Calculated properties

## GeC5 (P3m1, No. 156), biaxially strained by -1.2% in the (0001) plane
GW (G0W0 from PBE) results
calculated smallest direct gap: 3.463 eV

## phenacite-type germanium nitride, biaxially strained by +1% in the (0001) plane
HSE06@PBE results
calculated smallest direct gap: 2.891 eV

## ordered AlP0.75As0.25 (R3m, No. 160)
r²SCAN results
calculated smallest direct gap: 2.604 eV

## Cd7ZnSe8 (P3m1), +2.4% shear strain between [11-20] and [0001]
PW91 results
calculated smallest direct gap: 0.704 eV

## ordered Mg0.5Zn0.5O (P3m1, No. 156), biaxially strained by +3% in the (0001) plane
revPBE results
calculated smallest direct gap: 1.815 eV
experiment: Mg0.5Zn0.5O (alloy, P63mc): band gap 4.5 eV (film)

## cubic SrTiO3 (Pm-3m)
PW91 results
calculated smallest direct gap: 2.188 eV
experiment: smallest direct gap 3.75 eV (perovskite, ellipsometry)

## PbTeO3 (P21/m)
LDA results
calculated smallest direct gap: 2.448 eV

## half-Heusler FeTaSb (F-43m, No. 216)
GW (G0W0 from PBE) results
calculated smallest direct gap: 0.973 eV

## ordered Ga0.5Al0.5N (P3m1, No. 156), fixed InAlN2 cell
PBE0 results
calculated smallest direct gap: 3.522 eV

## W2MoS6, sheet
r²SCAN results
calculated smallest direct gap: 1.990 eV

## TlAlSSe (R3m), +2.25% biaxial strain in the (0001) plane
r²SCAN results
calculated smallest direct gap: 1.781 eV

## BiSbTe3, free-standing 2D crystal
HSE06@PBE results
calculated smallest direct gap: 1.374 eV

## RbLiMgF4 (P4/mmm), at 2 GPa
GGA-PBEsol results
calculated smallest direct gap: 5.729 eV

## ScYSi2O7 (C2, No. 5), biaxially strained by +1.5% in the (001) plane
GGA-PBE results
calculated smallest direct gap: 4.661 eV

## HfZr3O8 (P-4m2), +1.6% biaxial strain in the (001) plane
GW (G0W0 from PBE) results
calculated smallest direct gap: 5.428 eV

## BiSbSeTe2 (C2/m, No. 12), biaxially strained by -0.8% in the (100) plane
rev-vdW-DF2 results
remark: doubtful: the gap is so narrow that the bands may be crossed or inverted
calculated smallest direct gap: 0.032 eV

## ordered In0.25Al0.75N (P3m1, No. 156)
HSEsol results
calculated smallest direct gap: 2.438 eV

## AlBiO3 (R-3)
PBE+D3(BJ) results
calculated smallest direct gap: 3.257 eV

## ordered Ge0.5Si0.5O2 (Cmmm, No. 65)
rev-vdW-DF2 results
calculated smallest direct gap: 2.800 eV

## InZn2CuSe4 (I-42m, No. 121), 2 GPa
r²SCAN results
calculated smallest direct gap: 0.814 eV

## CdSnSSe, free-standing 2D crystal
GGA-PBE results
remark: doubtful
calculated smallest direct gap: 0.512 eV

## PbCaHfSnO6 (F-43m)
HSE06@PBE results
calculated smallest direct gap: 4.950 eV

## ilmenite zinc metastannate
HSE06 results
calculated smallest direct gap: 3.296 eV
experiment: band gap 3.7 eV (powder, optical absorption)

## GeTiO4 (P312, No. 149)
r²SCAN results
calculated smallest direct gap: 4.584 eV

## Al2YLaO6 (R32, No. 155)
HSE06@PBE results
calculated smallest direct gap: 6.588 eV

## 4H-Si (P63/mmc), +1% biaxial strain in the (11-20) plane
PBE0 results
calculated smallest direct gap: 2.634 eV
experiment: unstrained Si (phase not stated): smallest direct gap 3.4 eV (4.2 K, at Γ point)

## BiAgCs2F6 (Fm-3m, No. 225)
GGA-PBEsol results
calculated smallest direct gap: 3.308 eV

## CuAlCl2Br2 (Cm), +2% uniaxial strain along [010], other dimensions held
PBE+D3(BJ) results
calculated smallest direct gap: 1.533 eV
experiment: unstrained CuAlCl2Br2 (alloy, P-42c): optical gap 4.39 eV (diffuse reflectance onset)

## cubic perovskite cesium tin iodide
GW (G0W0 from PBE) results
calculated smallest direct gap: 0.847 eV

## Al2ScLuO6 (R32, No. 155)
r²SCAN results
calculated smallest direct gap: 4.544 eV

## Janus SnSSe (P3m1, No. 156)
GW (G0W0 from PBE) results
calculated smallest direct gap: 1.875 eV

## ordered Sn0.25Si0.75O2 (Immm, No. 71)
GGA-PBEsol results
calculated smallest direct gap: 3.224 eV